Calculated properties

rhombohedral Al$_6$Ge$_5$ (R$\bar{3}$c) was studied in DFT-PBEsol, where its minimum optical phonon frequency ω$_{min}$ at the Γ point (imaginary modes negative) equals 45.44 cm⁻¹.
tetragonal MnFeAl$_2$ (P4/mmm) (ε$_{biax}$ = -1% in the (100) plane) was studied in DFT-PBEsol, where its c equals 5.850 Å, its crystal density equals 5.757 g/cm³, its mean NN distance equals 2.461 Å, its shortest bond length from Al to its first coordination sphere equals 2.431 Å, its maximum distance from Al to its first-shell neighbors equals 2.877 Å and its ε$_⊥$ (normal to the (100) plane) equals 0.865 %.
Within MACE-MPA-0 (machine-learned potential), AuGeTe4 (C2/m) (+1.2% biaxial strain in the (010) plane) is found to have a minimum optical phonon frequency ω$_{min}$ at the Γ point (imaginary modes negative) of 25.33 cm⁻¹.
Within LAK, hexagonal IrAl$_2$ (P$\bar{6}$2m) is found to have an electronic density of states near the Fermi level (within about 0.2 eV) of 0.215 states/eV per atom.
Within EAM (force field), cubic Ti$_6$PdAu (Pm$\bar{3}$) is found to have a shear modulus (VRH average) of 17.45 GPa, a Young's modulus (Voigt–Reuss–Hill average) of 49.71 GPa, an elastic modulus C$_{11}$ of 205.1 GPa, an elastic modulus C$_{12}$ of 62.32 GPa, an elastic modulus C$_{44}$ of 2.85 GPa and a polycrystalline Poisson's ratio ν (Hill average) of 0.425.
trigonal KScS$_2$ (P$\bar{3}$m1) was studied in DFT-PBEsol, where its average volume per atom equals 22.6 Å³ per atom. Experimentally, KScS2 (R-3m) has a volume of 22.76 Å³/atom (292 K, diffraction).
Within DFT (LDA), RbAgS (P63/mmc) is found to have a minimum optical phonon frequency ω$_{min}$ at the Γ point (imaginary modes negative) of 53.70 cm⁻¹.
Within r²SCAN+rVV10, monoclinic MoSTe (Cm) (uniaxial strain ε = +3% along [010]) is found to have an energy difference ΔE with respect to the unstrained lattice of 8.812 meV/atom and a longitudinal stress in uniaxial tension (+) or compression (−) of 4.093 GPa.
Ba2AgCu (R3m) (-2% biaxial strain in the (11-20) plane) was studied in DFT-PBEsol, where its computed electronic band gap equals 0.00 eV.
hexagonal ScPd$_2$Al$_3$ (P6/mmm) was studied in r²SCAN-L, where its average volume per atom equals 16.6 Å³ per atom.
trigonal Ta$_4$Ga$_2$CN (P$\bar{3}$m1) was studied in PET-OMat-S (machine-learned potential), where its ΔE$_f$ equals -0.58 eV/atom.
Within DFT-PBEsol, CsNaCdSnS4 (I-4) is found to have a minimum optical phonon frequency ω$_{min}$ at the Γ point (imaginary modes negative) of 50.38 cm⁻¹, a ⟨ε$_∞$⟩ of 4.899 and a direction-averaged n(0) of 2.213.